Benchmark for C5H8ClNO3 (P212121)

Volume. Calculations give 9.81 Å³/atom with r2SCAN+rVV10. Experiment gives 10.65 Å³/atom (293 K, diffraction) and 10.59 Å³/atom (173 K, diffraction).